{"compound": "Ge3Ni4Pt4Si5", "space_group": "Pm", "method": "PET-OMat-S (machine-learned potential)", "lowest optical phonon at the zone centre (negative if imaginary) [cm⁻¹]": 57.33}
{"compound": "GeO4Ti", "space_group": "Cmmm", "method": "DFT (PBE)", "lowest optical phonon at the zone centre (negative if imaginary) [cm⁻¹]": 66.70}
{"compound": "CrBr3", "system": "sheet", "method": "DFT-LDA", "lowest optical phonon at the zone centre (negative if imaginary) [cm⁻¹]": 69.48}
{"compound": "AlB2-type B2Mg", "space_group": "P6/mmm", "system": "+3% [1-100] uniaxial strain", "method": "r2SCAN meta-GGA", "lowest optical phonon at the zone centre (negative if imaginary) [cm⁻¹]": 324.0}
{"compound": "Ge5Si", "space_group": "Imm2", "method": "PET-OMAD-S (machine-learned potential)", "lowest optical phonon at the zone centre (negative if imaginary) [cm⁻¹]": 77.36}
{"compound": "GeTiCSn", "space_group": "P3m1", "method": "PET-OMat-S (machine-learned potential)", "lowest optical phonon at the zone centre (negative if imaginary) [cm⁻¹]": 60.20}
{"compound": "MgZnO2", "space_group": "P3m1", "system": "-0.8% uniaxial strain along [0001]", "method": "DFT (PBE)", "lowest optical phonon at the zone centre (negative if imaginary) [cm⁻¹]": 130.9, "mean electronic relative permittivity": 3.765}
{"compound": "InO3Y", "space_group": "R32", "method": "DFT (PBEsol)", "lowest optical phonon at the zone centre (negative if imaginary) [cm⁻¹]": 134.2}
{"compound": "GaAlNP", "space_group": "P3m1", "system": "+1% biaxial strain in the (0001) plane", "method": "DFT (PBEsol)", "lowest optical phonon at the zone centre (negative if imaginary) [cm⁻¹]": 116.1}
{"compound": "MoSiC2", "space_group": "P3m1", "method": "PET-OMat-S (machine-learned potential)", "lowest optical phonon at the zone centre (negative if imaginary) [cm⁻¹]": 139.1}
{"compound": "O2Si", "space_group": "I41/amd", "method": "BKS (force field)", "lowest optical phonon at the zone centre (negative if imaginary) [cm⁻¹]": 397.3}
{"compound": "MoS2", "system": "freestanding sheet, in-plane ε_xx = ε_yy = -0.8%", "method": "SevenNet-l3i5 (machine-learned potential)", "lowest optical phonon at the zone centre (negative if imaginary) [cm⁻¹]": 246.1}
{"compound": "SnGe4Si", "space_group": "P3m1", "method": "GFN1-xTB (tight binding)", "lowest optical phonon at the zone centre (negative if imaginary) [cm⁻¹]": 35.63}
{"compound": "GeO6Zr2", "space_group": "C222", "method": "rigid-ion Morse (force field)", "lowest optical phonon at the zone centre (negative if imaginary) [cm⁻¹]": 20.79}
{"compound": "S2Ti", "space_group": "P-3m1", "method": "r2SCAN+rVV10", "lowest optical phonon at the zone centre (negative if imaginary) [cm⁻¹]": 148.3}
{"compound": "O2SnZn", "space_group": "P4mm", "system": "under 2 GPa pressure", "method": "PBE+D3(BJ)", "lowest optical phonon at the zone centre (negative if imaginary) [cm⁻¹]": 149.8}
{"compound": "O6PbSrTi2", "space_group": "I-42m", "system": "with the lattice vectors of SrCaTi2O6", "method": "DFT (PBEsol)", "lowest optical phonon at the zone centre (negative if imaginary) [cm⁻¹]": -66.14}
{"compound": "O2Ti", "space_group": "P42/mnm", "system": "with the lattice vectors of HfO2", "method": "DFT (PBEsol)", "lowest optical phonon at the zone centre (negative if imaginary) [cm⁻¹]": -323.0, "mean electronic relative permittivity": 8.743, "long-wavelength refractive index (mean over directions)": 2.957, "measured": "unstrained O2Ti (P42/mnm): electronic permittivity = 6.34 (average over crystal directions); unstrained O2Ti (rutile, P42/mnm): refractive index = 2.76 (powder, pigment)"}
{"compound": "Ge2GaSb3Se8", "space_group": "C222", "method": "MACE-MPA-0 (machine-learned potential)", "lowest optical phonon at the zone centre (negative if imaginary) [cm⁻¹]": -76.22}
{"compound": "α-SnO", "space_group": "P4/nmm", "system": "-2.25% biaxial strain in the (001) plane", "method": "PBE+D3", "lowest optical phonon at the zone centre (negative if imaginary) [cm⁻¹]": 106.8}
{"compound": "Al2LaO6Y", "space_group": "P4/mmm", "system": "+1.6% [001] uniaxial strain", "method": "SevenNet-l3i5 (machine-learned potential)", "lowest optical phonon at the zone centre (negative if imaginary) [cm⁻¹]": -171.9}
{"compound": "Sc2AlN3", "space_group": "P-3m1", "system": "+1.6% uniaxial strain along [0001], other dimensions held", "method": "DFT (PBEsol)", "lowest optical phonon at the zone centre (negative if imaginary) [cm⁻¹]": 175.8}
{"compound": "LiO2V", "space_group": "R-3m", "system": "-2% [0001] uniaxial strain", "method": "DFT (PBEsol)", "lowest optical phonon at the zone centre (negative if imaginary) [cm⁻¹]": 296.2}
{"compound": "Mg2ZnCl6", "space_group": "C2/m", "system": "on the lattice of Mg2CdCl6", "method": "PBE+D3(BJ)", "lowest optical phonon at the zone centre (negative if imaginary) [cm⁻¹]": 71.84, "mean electronic relative permittivity": 3.008, "long-wavelength refractive index (mean over directions)": 1.734}